Calculated properties

ZnCdTl₂F₆ [No. 225]
functional: DFT-PBEsol
Voigt–Reuss–Hill shear modulus: 21.68 GPa
Young's modulus (Voigt–Reuss–Hill average): 59.46 GPa
C11: 125.8 GPa
C12: 52.44 GPa
C44: 15.02 GPa

TiO₂-II [No. 60]
functional: MACE-MPA-0 (machine-learned potential)
Voigt–Reuss–Hill shear modulus: 73.13 GPa
Young's modulus (Voigt–Reuss–Hill average): 194.2 GPa
Poisson's ratio (Hill): 0.328
polycrystalline longitudinal elastic wave velocity v_l: 8.257 km s⁻¹
isotropic aggregate V_S: 4.182 km s⁻¹
Debye temperature derived from elastic moduli: 635.9 K
observed: TiO2 (P42/mnm): longitudinal speed of sound 9.26 km/s (Voigt-Reuss-Hill average of measured elastic constants); TiO2 (phase not stated): Young's modulus 290 GPa (ceramic), transverse speed of sound 5.13 km/s (298 K), Debye temperature 778 K (calorimetric); TiO2 (rutile, P42/mnm): shear modulus 115 GPa, Poisson's ratio 0.28

Cd₄ZnSe₂Te₃ [No. 8]
functional: PET-MAD-S 1.6 (machine-learned potential)
Voigt–Reuss–Hill shear modulus: 15.83 GPa
Young's modulus (Voigt–Reuss–Hill average): 42.17 GPa
Poisson's ratio (Hill): 0.332
polycrystalline longitudinal elastic wave velocity v_l: 3.340 km s⁻¹
isotropic aggregate V_S: 1.676 km s⁻¹
Debye temperature derived from elastic moduli: 178.0 K

UAsSe [No. 129]
functional: PET-OMat-S (machine-learned potential)
Voigt–Reuss–Hill shear modulus: 46.88 GPa
Young's modulus (Voigt–Reuss–Hill average): 117.0 GPa
C11: 133.3 GPa
C12: 81.62 GPa
C13: 41.92 GPa
C33: 113.1 GPa

AuKRbP [No. 11]
functional: SevenNet-l3i5 (machine-learned potential)
Voigt–Reuss–Hill shear modulus: 7.27 GPa
Young's modulus (Voigt–Reuss–Hill average): 19.13 GPa
Poisson's ratio (Hill): 0.316
polycrystalline longitudinal elastic wave velocity v_l: 2.393 km s⁻¹
isotropic aggregate V_S: 1.240 km s⁻¹
Debye temperature derived from elastic moduli: 131.6 K

SnAuAgO₂ [No. 15], at the lattice parameters of AgAuPbO₂
functional: DFT-PBEsol
Voigt–Reuss–Hill shear modulus: 16.11 GPa
Young's modulus (Voigt–Reuss–Hill average): 43.25 GPa
Poisson's ratio (Hill): 0.343
polycrystalline longitudinal elastic wave velocity v_l: 2.764 km s⁻¹
isotropic aggregate V_S: 1.352 km s⁻¹

ZrRu2N [P4/nmm]
functional: hybrid DFT (HSE06)
remark: doubtful: the cell is unstable against strain in DFT
Voigt–Reuss–Hill shear modulus: 138.5 GPa
Young's modulus (Voigt–Reuss–Hill average): 356.4 GPa
C11: 429.1 GPa
C12: 239.4 GPa
C13: 171.1 GPa
C33: 482.1 GPa

Pb2MoWO8 [I-4]
functional: PET-MAD-S 1.6 (machine-learned potential)
Voigt–Reuss–Hill shear modulus: 23.03 GPa
Young's modulus (Voigt–Reuss–Hill average): 62.48 GPa
C11: 107.3 GPa
C12: 69.59 GPa
C13: 52.86 GPa
C33: 93.33 GPa

SnRbCsF₆ [No. 149]
functional: SevenNet-l3i5 (machine-learned potential)
Voigt–Reuss–Hill shear modulus: 6.49 GPa
Young's modulus (Voigt–Reuss–Hill average): 17.06 GPa
C11: 32.58 GPa
C12: 20.76 GPa
C13: 8.90 GPa
C33: 14.58 GPa

SrMnAgP [P4/nmm]
functional: PET-OMat-S (machine-learned potential)
Voigt–Reuss–Hill shear modulus: 22.68 GPa
Young's modulus (Voigt–Reuss–Hill average): 59.86 GPa
C11: 105.2 GPa
C12: 54.09 GPa
C13: 30.66 GPa
C33: 72.84 GPa

MoRu₂VN₄ [No. 156]
functional: MACE-MPA-0 (machine-learned potential)
Voigt–Reuss–Hill shear modulus: 107.3 GPa
Young's modulus (Voigt–Reuss–Hill average): 286.4 GPa
C11: 447.0 GPa
C12: 202.5 GPa
C13: 166.5 GPa
C33: 657.3 GPa

Al₃Au₂IrHf₃ [No. 189]
functional: PET-OMat-S (machine-learned potential)
Voigt–Reuss–Hill shear modulus: 63.79 GPa
Young's modulus (Voigt–Reuss–Hill average): 166.3 GPa
C11: 210.3 GPa
C12: 87.68 GPa
C13: 118.0 GPa
C33: 204.0 GPa

Pd₂LiSb [No. 225], at the lattice parameters of YPd₂Sb
functional: MACE-MPA-0 (machine-learned potential)
Voigt–Reuss–Hill shear modulus: 9.41 GPa
Young's modulus (Voigt–Reuss–Hill average): 25.70 GPa
C11: 43.16 GPa
C12: 26.45 GPa
C44: 10.18 GPa
Poisson's ratio (Hill): 0.366

MnFe3B4 [C2/c]
functional: MACE-MPA-0 (machine-learned potential)
Voigt–Reuss–Hill shear modulus: 176.8 GPa
Young's modulus (Voigt–Reuss–Hill average): 418.1 GPa
maximum zone-centre vibrational frequency of the computational cell: 724.0 cm⁻¹
energy per atom referenced to the Pmm2 atomic arrangement: 6.980 meV per atom
Poisson's ratio (Hill): 0.183
polycrystalline longitudinal elastic wave velocity v_l: 8.011 km s⁻¹

YbRbSe₂ [No. 194]
functional: PET-OMat-S (machine-learned potential)
Voigt–Reuss–Hill shear modulus: 22.05 GPa
Young's modulus (Voigt–Reuss–Hill average): 55.00 GPa
C11: 68.61 GPa
C12: 22.68 GPa
C13: 19.42 GPa
C33: 66.30 GPa

Mn₂Na₃AsO₆ [No. 12]
functional: SevenNet-0 (machine-learned potential)
Voigt–Reuss–Hill shear modulus: 45.98 GPa
Young's modulus (Voigt–Reuss–Hill average): 117.5 GPa
Poisson's ratio (Hill): 0.278
polycrystalline longitudinal elastic wave velocity v_l: 5.979 km s⁻¹
isotropic aggregate V_S: 3.315 km s⁻¹
Debye temperature derived from elastic moduli: 486.1 K

Ga₃Ir₂Fe [No. 123]
functional: PET-OMat-S (machine-learned potential)
Voigt–Reuss–Hill shear modulus: 85.42 GPa
Young's modulus (Voigt–Reuss–Hill average): 223.5 GPa
C11: 323.9 GPa
C12: 123.3 GPa
C13: 133.5 GPa
C33: 317.4 GPa

Pb₂Zn₂KRb₃ [No. 6], at the lattice parameters of Rb₃KCd₂Pb₂
functional: DFT-PBEsol
Voigt–Reuss–Hill shear modulus: 4.99 GPa
Young's modulus (Voigt–Reuss–Hill average): 12.72 GPa
Poisson's ratio (Hill): 0.276
polycrystalline longitudinal elastic wave velocity v_l: 1.933 km s⁻¹
isotropic aggregate V_S: 1.075 km s⁻¹
Debye temperature derived from elastic moduli: 103.8 K

Al₂AuIn₃Sb₆ [No. 25]
functional: PET-MAD-S 1.6 (machine-learned potential)
Voigt–Reuss–Hill shear modulus: 15.51 GPa
Young's modulus (Voigt–Reuss–Hill average): 42.05 GPa
Poisson's ratio (Hill): 0.355
polycrystalline longitudinal elastic wave velocity v_l: 3.473 km s⁻¹
isotropic aggregate V_S: 1.646 km s⁻¹
Debye temperature derived from elastic moduli: 173.6 K

LiAgPb2Te2F2 [P-4m2]
functional: DFT-PBEsol
Voigt–Reuss–Hill shear modulus: 20.36 GPa
Young's modulus (Voigt–Reuss–Hill average): 54.21 GPa
C11: 88.19 GPa
C12: 40.43 GPa
C13: 43.12 GPa

Fe₆Mn [No. 12]
functional: MACE-MPA-0 (machine-learned potential)
remark: not the ground state
Voigt–Reuss–Hill shear modulus: 69.14 GPa
Young's modulus (Voigt–Reuss–Hill average): 157.3 GPa
Poisson's ratio (Hill): 0.138
polycrystalline longitudinal elastic wave velocity v_l: 4.386 km s⁻¹
isotropic aggregate V_S: 2.844 km s⁻¹
Debye temperature derived from elastic moduli: 419.9 K

Zr2NbFe2 [Immm]
functional: PET-OMat-S (machine-learned potential)
Voigt–Reuss–Hill shear modulus: 32.67 GPa
Young's modulus (Voigt–Reuss–Hill average): 91.18 GPa
Poisson's ratio (Hill): 0.396
polycrystalline longitudinal elastic wave velocity v_l: 5.029 km s⁻¹
isotropic aggregate V_S: 2.091 km s⁻¹
Debye temperature derived from elastic moduli: 272.8 K

SnZnBr₆ [No. 148]
functional: DFT-PBEsol
Voigt–Reuss–Hill shear modulus: 14.16 GPa
Young's modulus (Voigt–Reuss–Hill average): 35.80 GPa
C11: 37.61 GPa
C12: 11.50 GPa
C13: 19.96 GPa

FeV2InN [P4/mmm], on the lattice of FeCo2InN
functional: PET-OMat-S (machine-learned potential)
Voigt–Reuss–Hill shear modulus: 107.0 GPa
Young's modulus (Voigt–Reuss–Hill average): 282.8 GPa
C11: 489.0 GPa
C12: 174.8 GPa
C13: 165.6 GPa
C33: 393.9 GPa